First-principles data

Calculations on A15 V₃Pd (space group Pm3̄n, cubic) (+1% strain applied along the [111] axis) with HSE06 yield a mean density of states in a window of roughly ±0.2 eV centred on E_F of 1.134 states/eV per atom, an E_strained − E_unstrained of 0.902 meV per atom and a uniaxial stress (+ tensile, − compressive) of 2.081 GPa. Calculations on TaW₃S₈ (space group P6̄m2, hexagonal) with r2SCAN+rVV10 yield an atomic volume of 18.5 Å3/atom. With r²SCAN, we obtain for RbMgCrBr₆ (space group P312, trigonal) (remark: doubtful: two programs disagree under PBEsol) a m_e* of 7.61 m0. Calculations on AuCuBi₂O₂Se₂ (space group P4̄m2, tetragonal) with MACE-MPA-0 (machine-learned potential) yield a lowest q = 0 optical phonon frequency ν_opt (minus sign if imaginary) of -44.09 cm^-1. Calculations on Mg₂Cd₃S₅ (space group I4̄m2, tetragonal) with rSCAN yield a harmonic average of the effective mass of holes over crystal directions of 0.542 m0. Calculations on Ti₇Ge₄ (space group R3̄m, rhombohedral) with MACE-MPA-0 (machine-learned potential) (remark: without LO-TO splitting) yield a highest phonon wavenumber at q = 0 (without LO–TO splitting) of 287 cm^-1. Calculations on VMo₂Mn₆Si₃ (space group C2/m, monoclinic) with r²SCAN yield a calculated density of 7.830 g cm⁻³, an average nearest-neighbor distance of 2.454 Å, a length of lattice vector a of 8.122 Å, a b-axis length of 5.638 Å, a cell parameter along the c axis of 6.347 Å and an angle β between the conventional lattice vectors a and c of 106.6 degrees. With r²SCAN, we obtain for Cd₃Zn₂Se₄Te (space group Imm2, orthorhombic) an atomic volume of 27.3 Å3/atom. With r²SCAN, we obtain for Cs₄RhO₄ (space group C2/m, monoclinic) an atomic volume of 24.7 Å3/atom. Calculations on Pt4Ag3 (space group R3) with LDA (remark: doubtful: it includes the strain energy of another functional's geometry) yield a formation energy of 0.04 eV atom⁻¹. With PBEsol, we obtain for Pb₂HgTe₂Cl₂ (space group C2/m, monoclinic) (remark: doubtful) a m_e* of 0.26 m0. With PBEsol, we obtain for Zr₃Co₂Cu₃ (space group P6̄2m, hexagonal) an atomic volume of 15.2 Å3/atom. Calculations on Pt₅Cd (space group Cmmm, orthorhombic) with LAK yield a formation energy of -0.18 eV atom⁻¹. With rSCAN, we obtain for chrome carbide (space group P4/mbm, tetragonal) a mean density of states in a window of roughly ±0.2 eV centred on E_F of 0.870 states/eV per atom. Calculations on SnGe₄C (space group Cm, monoclinic) (-1% strain applied along the [001] axis) with LAK yield a mean density of states in a window of roughly ±0.2 eV centred on E_F of 0.082 states/eV per atom. Calculations on MoAs2 (space group C2/m) with LDA yield a mean density of states in a window of roughly ±0.2 eV centred on E_F of 0.373 states/eV per atom. Calculations on W2MoSe6 (space group P-6m2) (-0.75% biaxial strain in the (0001) plane) with HSE06+D3 (remark: doubtful) yield a harmonic average of the effective mass of holes over crystal directions of 0.925 m0. Calculations on Na₂CdCl₄ (space group C2/m, monoclinic) with PBEsol yield a calculated density of 3.047 g cm⁻³, an average nearest-neighbor distance of 2.655 Å, a length of lattice vector a of 13.03 Å, a b-axis length of 3.774 Å, a cell parameter along the c axis of 7.959 Å and an angle β between the conventional lattice vectors a and c of 123.3 degrees. Calculations on SrPbW₂O₈ (space group I4̄, tetragonal) with PBEsol yield a formation energy of -2.33 eV atom⁻¹. Calculations on Sr₂Cr₂O₅ (space group Pmmm, orthorhombic) with optPBE-vdW (remark: doubtful: it includes the strain energy of another functional's geometry) yield a formation energy of -2.51 eV atom⁻¹. With sX-LDA, we obtain for Ba₃FeSn₂O₉ (space group P3̄m1, trigonal) (pressurized to 10 GPa) a calculated electronic band gap of 0.00 eV. With PET-MAD-S 1.6 (machine-learned potential), we obtain for BAl₃P₂As₂ (space group Cmm2, orthorhombic) a formation energy of -0.41 eV atom⁻¹. With PBEsol, we obtain for P3-type NaVS₂ (+2% strain applied along the [112̄0] axis) (remark: not the ground state) a cell parameter along the c axis of 19.86 Å, a calculated density of 3.246 g cm⁻³, an average nearest-neighbor distance of 2.515 Å, a shortest bond length from S to its first coordination sphere of 2.414 Å, a longest S bond length in the first coordination shell of 2.433 Å and an average lateral strain of -0.920 %. In experiments on unstrained NaVS2 (R3m), a = 3.346, c = 21.02 Å (diffraction). With r²SCAN, we obtain for TaNbMo₁₄ (space group Cmmm, orthorhombic) a calculated density of 10.52 g cm⁻³, an average nearest-neighbor distance of 2.728 Å, a length of lattice vector a of 6.350 Å, a b-axis length of 8.975 Å, a cell parameter along the c axis of 8.961 Å and an avg. NN distance at the Ta site (8 neighbors) of 2.766 Å.